DFT (PBEsol) gives substitutional Ga on the Fe site in SrFe$_2$OS$_2$ (#59) (dopant: Ga, 25%) (remark: not the ground state) a density of states N(E) averaged over approximately E$_F$ ± 0.4 eV of 0.537 states/eV per atom, a spin polarisation of the electronic states near the Fermi level of -54.56 %, a net spin magnetisation per cell of 10.76 μB and a largest single-site spin moment (m$_{max}$) of 2.988 μB.
hybrid DFT (HSE06) predicts that orthorhombic TbCoO$_3$ (remark: doubtful) has a calculated E$_g$ of 1.7 eV.
r2SCAN+D3(BJ) gives ordered Si$_{0.5}$Ge$_{0.5}$SSe (#4) (remark: doubtful) an orientationally averaged effective hole mass (harmonic average) of 2.194 m0.
WC predicts that substitutional Br on the O site (site 4 of 5) in α-SrSiO$_3$ (#15) (site fraction 1/18) has a net spin magnetisation per cell of 1 μB and a largest single-site spin moment (m$_{max}$) of 0.469 μB.
PBEsol+DMFT gives MnPt$_4$Co$_4$ (#139) a long-time d-shell moment in the paramagnet (maximum over sites) of 3.677 μB and a maximum short-time (τ = 0) d-shell moment of 3.826 μB.
MACE-MPA-0 (machine-learned potential) gives Mo$_2$BC (#63) a volume per atom of 10 Å3/atom.
rVV10 predicts that ordered In$_{0.75}$Ga$_{0.25}$Te$_{0.5}$Se$_{0.5}$ (#6) has a lowest Γ-point phonon frequency excluding acoustic modes (imaginary reported as negative) of 35.80 cm^-1.
hybrid DFT (HSE06) predicts that Mg$_4$PtCu(100) (#97) (film thickness 12.8 Å) (remark: doubtful: it includes the strain energy of another functional's geometry) has a surface energy per unit area of 1.1 J/m2.
PET-OMat-S (machine-learned potential) predicts that BaMg$_2$Ag$_2$Ga$_2$ (#166) has a volume per atom of 24 Å3/atom.
DFT (PBEsol) predicts that CeS2 (Fm-3m) has a G$_{VRH}$ of 22.75 GPa, a Young's modulus E in the Hill approximation of 62.63 GPa, an elastic modulus C$_{11}$ of 138.5 GPa, an elastic modulus C$_{12}$ of 57.68 GPa, an elastic modulus C$_{44}$ of 15.18 GPa and a Poisson's ratio (Voigt–Reuss–Hill average) of 0.377.
DFT (r2SCAN) predicts that substitutional S on the C site in Cr$_{23}$C$_6$ (#225) (site fraction 1/6) has a density of states N(E) averaged over approximately E$_F$ ± 0.4 eV of 0.831 states/eV per atom.
PET-OMat-S (machine-learned potential) gives ordered Cd$_{0.25}$Zn$_{0.5}$Hg$_{0.25}$Se (#82) a volume per atom of 27 Å3/atom.
DFT (PBEsol) predicts that substitutional P on the N site (site 1 of 2) in CaSiN$_2$ (#33) (site fraction 1/16) has a calculated widest band gap in the vicinity of the Fermi level of 3.283 eV and a calculated HOMO-LUMO energy gap ΔE$_{HL}$ of 3.283 eV. When undoped CaSiN2 (orthorhombic, Pbca) is measured, the optical gap is 4.16 eV (approximate value, diffuse reflection spectrum).
SevenNet-l3i5 (machine-learned potential) gives CsRu$_2$As$_2$ (#139) a volume per atom of 25 Å3/atom.
hybrid DFT (HSE06) gives YbMn$_2$Ge$_2$ (#139) a density of states N(E) averaged over approximately E$_F$ ± 0.2 eV of 0.322 states/eV per atom, a spin polarisation of the electronic states near the Fermi level of 25.02 % and a largest single-site spin moment (m$_{max}$) of 3.679 μB. Measurements on it find an ordered moment of 3.03 μB (for Mn, at 10 K, by neutron diffraction, on a powder).
MS-PBEl predicts that substitutional Pt on the Co site in CoNi$_2$Ga$_3$ (#123) (site fraction 1/4) (remark: doubtful: it includes the strain energy of another functional's geometry) has a substitution energy of -0.7 eV.
DFT (PBEsol) predicts that MgNiO$_3$ (#148) has a volume per atom of 9 Å3/atom.
DFT (r2SCAN) gives a neutral vacant Pt site (10-fold site) in Pt$_5$InBi (#123) (supercell of 28 atoms) an average outward movement of the atoms coordinating the defect site of -0.034 Å and a largest displacement of a host atom of 0.124 Å.
MS-PBEl predicts that substitutional Pb on the Sb site in Zr$_6$VSb$_2$ (#157) (site fraction 1/6) (remark: doubtful: it includes the strain energy of another functional's geometry) has a substitution energy of 1.2 eV.
PET-OMAD-S (machine-learned potential) gives Ga2TeSe4 (I4/m) a G$_{VRH}$ of 22.96 GPa, a Young's modulus E in the Hill approximation of 52.17 GPa, an elastic modulus C$_{11}$ of 50.04 GPa, an elastic modulus C$_{12}$ of -0.61 GPa, an elastic modulus C$_{13}$ of 11.64 GPa and an elastic modulus C$_{33}$ of 80.83 GPa.
rVV10 predicts that a neutral native vanadium interstitial in Mo$_3$VS$_6$Se$_2$ (#8) (pure-element reservoirs, 24-atom supercell) (remark: doubtful: the cells may differ in a second way, such as a distortion that only some of them made, so their differences needn't come from the stated change) has an energy of formation of -0.5 eV.
GAM gives substitutional Mg on the Cu site in stannite-type Cu$_2$HgSnS$_4$ (site fraction 1/8) (remark: doubtful: it includes the strain energy of another functional's geometry) a substitution energy of -1.0 eV.
DFT (r2SCAN) gives the (11-20) surface of CaRhSb2 (R3m) (6.4 Å film) a surface energy per unit area of 0.8 J/m2.
HSE06+D3 gives Bi$_2$Sb$_4$SeTe$_8$ (#8) a cell parameter a of 22.22 Å, a cell parameter along the b axis of 4.275 Å, a cell parameter along the c axis of 11.40 Å, a crystallographic density D$_x$ of 6.831 g/cm3, an average nearest-neighbour interatomic distance of 2.972 Å and a β angle of the conventional unit cell of 115.8 degrees.
PBEsol+SOC predicts that the (100) surface of tetragonal intermetallic PrCu2Sn2 (No. 129) (4.4 Å film) has a workfunction of 4.2 eV.
PBEsol+DMFT gives NbNO (#109) a long-time d-shell moment in the paramagnet (maximum over sites) of 0.057 μB and a maximum short-time (τ = 0) d-shell moment of 1.445 μB.
DFT (r2SCAN) predicts that ScTi$_2$Ru$_3$(101) (#123) (film thickness 11.7 Å) has a workfunction of 3.6 eV.
PET-MAD-S 1.6 (machine-learned potential) predicts that YRh$_2$As$_2$(100) (#129) (film thickness 6.2 Å) has a surface energy per unit area of 1.0 J/m2.
BEEF-vdW gives the (101) surface of Ti5RhCo4 (P4/mmm) (11.5 Å film) a density of states N(E) averaged over approximately E$_F$ ± 0.2 eV of 0.998 states/eV per atom, a spin polarisation of the electronic states near the Fermi level of 4.05 % and a largest single-site spin moment (m$_{max}$) of 0.804 μB.
DSH gives substitutional Sb on the P site in chalcopyrite-type CuPN$_2$ (site fraction 1/10) a calculated widest band gap in the vicinity of the Fermi level of 3.612 eV and a calculated HOMO-LUMO energy gap ΔE$_{HL}$ of 3.612 eV.
HSE06+D3 gives a two-dimensional structure of Cu$_2$SnBr$_6$ (#148) (N = 2 layers) an average nearest-neighbour interatomic distance of 2.410 Å, a geometric thickness (center to center of the outermost atoms) of 9.634 Å and a mean interlayer distance of 6.515 Å.
DFT (r2SCAN) predicts that a slab cut parallel to the (100) plane of Rb$_2$NiSb$_2$ (approximately 7 Å thick, indexed in the ordered unit cell, with P on the outermost Sb sites) has an ionisation energy of 1.8 eV.